Calculated properties

orthorhombic MgPtPdAu in Pmmm by r2SCAN → lattice constant a 3.920 Å, lattice constant b 4.007 Å, lattice constant c 4.019 Å
low-temperature monoclinic bismuth phosphate by r2SCAN → lattice constant a 6.488 Å, lattice constant b 6.965 Å, lattice constant c 8.175 Å, β of the conventional cell 126.5 °; vs lab value: b = 6.942 Å (300 K, powder X-ray diffraction, on the paper's own axes)